Within DFT (PBEsol), Rh2O3 (space group R-3c, rhombohedral) (+1% biaxial strain parallel to (10-10)) is found to have a hole effective mass mh* harmonically averaged over directions of 2.228 mₑ and an average in-plane stress (σxx + σyy)/2 (tensile > 0) of 3.045 GPa.

Within PBEsol+U, ZrGeO4 (space group P-4m2, tetragonal) (remark: doubtful) is found to have a hole effective mass mh* harmonically averaged over directions of 1.546 mₑ.

Within DFT (PBEsol), AlGa3O6 (space group R3, rhombohedral) (-0.8% biaxial strain parallel to (10-10)) (remark: doubtful) is found to have a hole effective mass mh* harmonically averaged over directions of 1.481 mₑ.

In2ScAlN4 (space group Cm, monoclinic) (-1% [100] uniaxial strain) was studied in r2SCAN+rVV10, where its hole effective mass mh* harmonically averaged over directions equals 1.270 mₑ, its E(ε) − E(0) equals 0.816 meV per atom and its uniaxial stress σ (positive in tension) equals -1.770 GPa.

Within GLLB-SC, antifluorite Mg2Ge (space group Fm-3m, cubic) (external pressure of 2 GPa) is found to have a hole effective mass mh* harmonically averaged over directions of 0.221 mₑ. Experiment gives Mg2Ge (Fm-3m) at ambient pressure a hole mass of 0.31 m_e (quoted in a review).

Within DFT (PBEsol), Pb2HfSnO6 (space group I4mm) is found to have a hole effective mass mh* harmonically averaged over directions of 0.661 mₑ.

Within DFT (PBEsol), anatase-type SnO2 (remark: doubtful) is found to have a hole effective mass mh* harmonically averaged over directions of 3.865 mₑ.

Within DFT (PBEsol), a sheet of SnGe5Te3Se3 is found to have a hole effective mass mh* harmonically averaged over directions of 0.151 mₑ.

CrPS4 (space group C2/m, monoclinic) (-2.25% biaxial strain parallel to (001)) was studied in DFT-LDA (remark: doubtful), where its hole effective mass mh* harmonically averaged over directions equals 0.944 mₑ.

Within r2SCAN meta-GGA, GaVC2 (space group Cm, monoclinic) (+4.5% (001) biaxial strain, out-of-plane dimension fixed) (remark: doubtful) is found to have a hole effective mass mh* harmonically averaged over directions of 1.317 mₑ.

Within DFT (PBE), AlNbO4 (space group Pmma) (remark: doubtful) is found to have a hole effective mass mh* harmonically averaged over directions of 3.760 mₑ.

TiO2 (space group P42/nmc, tetragonal) was studied in DFT (PBEsol) (remark: doubtful), where its hole effective mass mh* harmonically averaged over directions equals 1.108 mₑ. In the lab, TiO2 (anatase, I41/amd) shows a hole mass of 0.8 m_e.

Within DFT (PBEsol), a sheet of As4Se3S3 (+2% uniaxial strain along a shortest lattice vector) (remark: doubtful: it relaxed to a cell whose proportions differ from the given one's by over 8%) is found to have a hole effective mass mh* harmonically averaged over directions of 0.580 mₑ, an E(ε) − E(0) of 0.446 meV per atom and a uniaxial stress as force per unit width (positive for tension) of 0.169 N/m.

Within GLLB-SC, AlPO4 (space group I-4, tetragonal) (-1.2% [110] uniaxial strain) is found to have a hole effective mass mh* harmonically averaged over directions of 5.484 mₑ.

Al2SeS (space group R3m, rhombohedral) was studied in DFT-LDA, where its hole effective mass mh* harmonically averaged over directions equals 0.463 mₑ.

Within DFT (PBEsol), cubic Li3Bi (space group Fm-3m) (-1.2% biaxial strain in the (001) plane) is found to have a hole effective mass mh* harmonically averaged over directions of 0.215 mₑ, an E(ε) − E(0) of 0.825 meV per atom and an average in-plane stress (σxx + σyy)/2 (tensile > 0) of -0.477 GPa.

GeSn2N4 (space group P21/m, monoclinic) was studied in DFT (PBEsol) (remark: doubtful), where its hole effective mass mh* harmonically averaged over directions equals 4.370 mₑ.

Sn2SSe (space group Pmn21, orthorhombic) (-0.5% [001] uniaxial strain) was studied in rev-vdW-DF2, where its hole effective mass mh* harmonically averaged over directions equals 0.239 mₑ, its E(ε) − E(0) equals 0.059 meV per atom and its uniaxial stress σ (positive in tension) equals -0.127 GPa.

Within DFT (PBE), rock-salt SrS (space group Fm-3m, cubic) (external pressure of 3 GPa) is found to have a hole effective mass mh* harmonically averaged over directions of 0.526 mₑ.

Within r2SCAN meta-GGA, BaCaZr2O6 (space group P4/mmm, tetragonal) (remark: doubtful) is found to have a hole effective mass mh* harmonically averaged over directions of 1.318 mₑ.

Na3H6TaO7 (space group R3) (+2.4% biaxial strain in the (0001) plane, other dimensions held) was studied in DFT (PBE) (remark: doubtful), where its hole effective mass mh* harmonically averaged over directions equals 5.632 mₑ.

Within DFT (PBE), MgZnO2 (space group Pm, monoclinic) (-2.25% (001) biaxial strain, out-of-plane dimension fixed) is found to have a hole effective mass mh* harmonically averaged over directions of 1.125 mₑ, an E(ε) − E(0) of 11.48 meV per atom and an average in-plane stress (σxx + σyy)/2 (tensile > 0) of -6.632 GPa.

An isolated sheet of AsSbSTe2 (biaxial strain ε∥ = +3%) was studied in AM05, where its hole effective mass mh* harmonically averaged over directions equals 0.516 mₑ.

Ru2Ge3 (space group P-4c2) (+1.5% biaxial strain in the (001) plane) was studied in r2SCAN meta-GGA, where its hole effective mass mh* harmonically averaged over directions equals 0.293 mₑ, its E(ε) − E(0) equals 6.881 meV per atom and its average in-plane stress (σxx + σyy)/2 (tensile > 0) equals 4.894 GPa.

Within WC, Sr2ScNbO6 (space group I4/m, tetragonal) (+3% [100] uniaxial strain) (remark: doubtful) is found to have a hole effective mass mh* harmonically averaged over directions of 1.962 mₑ.

Within DFT-LDA, Zn2SSe (space group Cm, monoclinic) is found to have a hole effective mass mh* harmonically averaged over directions of 0.324 mₑ.

Within DFT (PBEsol), β-Y2Si2O7 (space group C2/m, monoclinic) (+3% [001] uniaxial strain) is found to have a hole effective mass mh* harmonically averaged over directions of 2.943 mₑ, an E(ε) − E(0) of 4.202 meV per atom and a uniaxial stress σ (positive in tension) of 3.691 GPa.

InGa2Al3P6 (space group Cm, monoclinic) (+1.6% uniaxial deformation along [001], cell otherwise fixed) was studied in PBEsol+D3, where its hole effective mass mh* harmonically averaged over directions equals 0.276 mₑ.

Within r2SCAN meta-GGA, CdZnSSe (space group Pmm2, orthorhombic) is found to have a hole effective mass mh* harmonically averaged over directions of 0.317 mₑ.

Within WC, NaSr3BiO6 (space group R-3c, rhombohedral) (+2.4% [1-100] uniaxial strain) (remark: doubtful) is found to have a hole effective mass mh* harmonically averaged over directions of 2.454 mₑ.

Within mBJ, Pb2ZrSnO6 (space group P4mm, tetragonal) is found to have a hole effective mass mh* harmonically averaged over directions of 0.845 mₑ.

Within PW91, GaAlAs2 (space group Cm, monoclinic) (+0.8% [100] uniaxial strain) is found to have a hole effective mass mh* harmonically averaged over directions of 0.157 mₑ.